Simulation summary

La2MnCoSi2 (P-4m2) by PBE -> formation energy -0.57 eV atom⁻¹
MnGa2SiO6 (P-6m2, no. 187) by PBE -> DOS within ~0.2 eV of E_F 0.134 states/eV per atom, spin polarisation near the Fermi level 3.03 %, largest atomic spin magnetic moment 4.329 μB
Ga3Al5As8 (P3m1, no. 156) by PBE -> conduction-band effective mass 0.08 mₑ
ZrTi3O8 (C222), +1.5% uniaxial strain along [010] by r²SCANh -> calculated minimum direct energy gap 3.523 eV
AlBN2 (Cm, no. 8), -1% biaxial strain in the (001) plane by PBE (remark: doubtful) -> hole eff. mass (directional harmonic avg.) 0.939 mₑ
GeTi3O8 (P312, no. 149) by GFN1-xTB (tight binding) -> calculated band gap 3.18 eV
CrSBr (Pmmn, no. 59) by WC -> magnetic moment 1.00 μB per atom [observed: saturation moment per atom 0.9167 μB (orthorhombic layered van der Waals, single crystal, in a saturating field, magnetization)]
LiMgH2 (P4/mmm, no. 123) by r²SCAN -> DOS within ~0.2 eV of E_F 0.199 states/eV per atom, Fermi velocity averaged over the Fermi surface 6.686 10⁵ m/s
NiAs-type CrTe, -1% uniaxial strain along [11-20] by optB88-vdW -> magnetic moment 1.96 μB per atom [observed: unstrained CrTe (P63/mmc): saturation moment per atom 1.25 μB (0 K)]
CuGaO2 (Pna21) by PBEsol -> frequency of the lowest Γ-point optical mode (negative values denote imaginary frequencies) 60.33 cm^-1
WMo3Te8 (Pm, no. 6), +2% uniaxial strain along [010] by PBE+D3(BJ) -> longest Mo–neighbour distance in the first coordination sphere 2.876 angstrom, average Poisson strain -0.519 %
InBAlN3 (Cm) by PET-OMAD-S (machine-learned potential) -> frequency of the lowest Γ-point optical mode (negative values denote imaginary frequencies) -220.7 cm^-1
AlCu (P-1, no. 2) by r²SCAN -> volume 13.7 Å^3/atom [observed: AlCu (C2/m): volume 14.03 Å³/atom (diffraction)]
BaCu3O4 (Cmmm, no. 65), +3.6% shear strain between [100] and [001] by PBE+D3 -> DOS within ~0.2 eV of E_F 0.372 states/eV per atom
α-Bi2SeO5 (Aem2), -3% biaxial strain in the (100) plane by r²SCAN+D3(BJ) -> volume 15.3 Å^3/atom [observed: unstrained Bi2SeO5 (Aem2): volume 15.91 Å³/atom (293 K, diffraction)]
ScGaN2 (P4/mmm, no. 123), +1% biaxial strain in the (100) plane by HSEsol -> calculated band gap 0.19 eV
Hf5C5O2 (C2/m) by PBE -> calculated density 11.13 g/cm³, mean NN distance 1.947 angstrom, lattice parameter a 10.97 angstrom, lattice constant b 3.283 angstrom, c-axis length 8.969 angstrom, interaxial angle β in the conventional cell 114.5 °
ZrAu2 (I4/mmm, no. 139) by PBE -> DOS within ~0.2 eV of E_F 0.586 states/eV per atom, Fermi velocity averaged over the Fermi surface 2.453 10⁵ m/s
wurtzite AlP (P63mc) by MACE-MPA-0 (machine-learned potential) -> K_0 92 GPa [observed: AlP (F-43m): bulk modulus 95 GPa]
Ti3VO8 (P-4m2), -1.5% uniaxial strain along [001] by LDA -> magnetic moment 0.08 μB per atom
orthorhombic ZnSb (Pbca, no. 61), +1% uniaxial strain along [100] by r²SCAN+rVV10 -> volume 24.2 Å^3/atom [observed: unstrained ZnSb (Pbca): volume 24.41 Å³/atom (diffraction)]
YSc2Al2N5 (R-3m, no. 166) by PET-OMat-S (machine-learned potential) -> formation energy -1.51 eV atom⁻¹
MnP-type PdSi by r²SCAN+rVV10 -> DOS within ~0.4 eV of E_F 0.267 states/eV per atom
Ti2S3Se, 2D slab, -1% uniaxial strain along a shortest lattice vector by MACE-MPA-0 (machine-learned potential) -> E_strained − E_unstrained 0.685 meV atom⁻¹, 2D uniaxial stress σ (positive in tension) -0.654 N/m